Simulation summary

r2SCAN predicts that hcp Ag (space group P6₃/mmc) (pressure: 1.5 GPa) has a resistivity at 300 K of 1.8 μΩ cm. Experimentally, Ag (Fm-3m) at ambient pressure has a resistivity of 1.6 μΩ cm (300 K).
PBEsol predicts that AlB2-type NbB₂ ([0001] axis strained by +1%, remaining dimensions unchanged) has a resistivity at 300 K of 9.1 μΩ cm. In the lab, unstrained NbB2 (P6/mmm) shows a resistivity of 12 μΩ cm (295 K, handbook value).